According to r2SCAN meta-GGA, Ag6Al10B (space group R3m) has an energy of formation of 0.0 eV/atom. According to r2SCAN meta-GGA, Ni8RhGa (space group Cmmm) has a shear modulus of 94 GPa and a Young's modulus of 247 GPa. According to r2SCAN meta-GGA, fergusonite LaNbO4 (space group C2/c) has an electronic permittivity by r2SCAN of 4.41. At the r2SCAN+rVV10 level, VGaGe (space group Fdd2) shows a volume of 15 Å³/atom. At the HSE06 hybrid DFT level, BaMgSbF (space group P4/nmm) shows a computed least direct gap of 1.75 eV and a computed band gap with spin-orbit coupling of 1.53 eV. At the r2SCAN+rVV10 level, NaGeSiN3 (space group P21) shows a bulk modulus of 177 GPa. At the r2SCAN meta-GGA level, the (110) surface of Cu3WO6 (space group Pa-3) shows a surface energy of 0.7 J/m2. According to HSE06 hybrid DFT, TlSbO2 (space group C2/c) has a computed band gap of 1.8 eV. According to DD-RSH-CAM with spin-orbit coupling, Bi3O4I (space group P4/mmm) has a computed band gap of 2.2 eV. At the r2SCAN meta-GGA level, the (001) surface plane of MgTiVO4 (space group P4122) (remark: on (001), next to V) shows a barrier to splitting gaseous CH4 in r2SCAN of 0.88 eV, a barrier to splitting adsorbed CH4 in r2SCAN of 1.14 eV and a transition-state energy for splitting CH4 in r2SCAN of 0.88 eV. According to r2SCAN+rVV10, the (110) surface plane of PbCdBr4 (space group P212121) has a surface energy of 0.2 J/m2. At the BEEF-vdW level, Rh3GaSb (space group P4/nmm) (compare: mixture) shows a formation energy in BEEF-vdW of -0.435 eV per atom, a spread of the formation energy over BEEF-vdW's ensemble of 0.107 eV per atom, a spread of the energy above the mixture of its competing phases of 24 meV per atom and a share of the ensemble in which it lies below the mixture of its competing phases of 21 %. At the RPBE level, Hf4TlGaPbN2 (space group Pmn21) (compare: mixture) shows a volume in RPBE of 18.61 Å³ per atom and a formation energy in RPBE of -0.717 eV per atom. In the lab, InTe (I4/mcm) shows a bulk modulus of 28.7 GPa (high-pressure diffraction). At the r2SCAN meta-GGA level, InTe (space group P63/mmc) shows a bulk modulus of 15 GPa. According to DFT (PBEsol), Ti2IrO6 (space group P42/mnm) has a net moment of 0.0 μB/atom. At the r2SCAN meta-GGA level, Ag13Ta12N11 (space group P-3m1) shows a density of 12.83 g/cm³, an energy above competing phases of 49 meV/atom, a cohesive energy of 5.94 eV/atom and a states at Fermi level of 0.15 per eV per atom. According to r2SCAN+U+rVV10, TlVO3 (space group Pnma) has a net moment of 0.0 μB/atom. At the r2SCAN+rVV10 level, MnIn23As8Se23Br (space group Cm) shows an energy above competing phases of 26 meV/atom and a states at Fermi level of 0.00 per eV per atom. At the r2SCAN meta-GGA level, Sr6Ni2MnMo3O18 (space group P-1) shows a shear modulus of 51 GPa and a Young's modulus of 138 GPa. At the r2SCAN+rVV10 level, Tl2GaAlTe4 (space group I-42m) shows a binding energy of a hydrogen-like donor of 12.5 meV, an orbital radius of a hydrogen-like donor of 19.5 Å, a binding energy of a hydrogen-like acceptor of 15.4 meV, an orbital radius of a hydrogen-like acceptor of 14.6 Å and a static permittivity that screens a point charge of 29.1. According to r2SCAN+rVV10, Ba2CaMoO6 (space group I4/m) has an energy of formation of -3.0 eV/atom. At the r2SCAN meta-GGA level, Mg2Sc2Sn2O9 (space group P-3c1) shows a volume of 11 Å³/atom. At the r2SCAN meta-GGA level, TiO2 (space group Pbcn) shows a static permittivity that screens a point charge of 304.5. At the r2SCAN+U level, CaMnGeO4 (space group Pnma) shows a density of 4.18 g/cm³ and an energy above competing phases of 44 meV/atom.